GGA-PBE run on ordered Cd0.5Zn0.5Te (No. 160) finished: cell volume per atom = 33 A^3/atom
rev-vdW-DF2 run on rhombohedral GeSe (R3m) finished: cell volume per atom = 23 A^3/atom [expt.: GeSe (Pnma): volume 22.57 Å³/atom (diffraction)]
rigid-ion Morse (force field) run on ordered Sn0.5Si0.5O2 (No. 22), (001)-plane biaxial strain: -1% finished: cell volume per atom = 18 A^3/atom
DFT-LDA run on Pb6SeS2Te3 (No. 157) finished: cell volume per atom = 37 A^3/atom